Formula & Symmetry & Method & Result & experiment \\
\hline
AcNi2As2 & I4/mmm & r²SCAN & net magnetic moment 0.00 μB/atom & - \\
CdSb2S3I2 & C2/m & r2SCAN+D4 & formation energy -0.45 eV/atom & - \\
Ca2PdIn & Fm-3m & r²SCAN & formation energy -0.52 eV/atom & - \\
Li10Hf2MoN8 & P21/m & r²SCAN & formation energy -1.06 eV/atom & - \\
Cs2Sn(OH)6 & R-3 & r2SCAN+rVV10 & volume 12.5 Å³/atom & - \\
RbCaF3 & Pm-3m & G0W0 from r2SCAN & theoretical excess of the least direct gap over the band gap by G0W0, before the exciton 0.13 eV & - \\
SrSn2As2 & P-3m1 & r2SCAN+rVV10 & net magnetic moment 0.00 μB/atom & - \\
LaB2C4 & Cc & a learned potential, at 300 K with vibrations, on a structure that the potential relaxed and DFT didn't & volume at 300 K with vibrations by a learned potential 12.00 Å³ per atom & - \\
SrAl2TiO6 & Cmcm & r²SCAN & theoretical band gap 3.71 eV & - \\
LiCa2SiN3 & C2/c & r²SCAN & volume 12.5 Å³/atom & - \\
SrTa2O6 & Pnma & HSE & theoretical band gap 4.86 eV & band gap = 4.4 eV (powder, diffuse-reflection absorption spectroscopy) \\
ZrOSe & P2_13 & r²SCAN & formation energy -2.63 eV/atom & - \\
RbLiO & Pnma & DD-r2SCANH with spin-orbit coupling & theoretical band gap 5.57 eV & - \\
Ag2Ga & P-6m2 & r²SCAN & formation energy 0.04 eV/atom & - \\
Ge2Te3I4 & R-3m & HSE & theoretical least direct gap 1.30 eV & - \\
Sn3BrF5 & P2_1/c & HSE & theoretical least direct gap 3.97 eV & - \\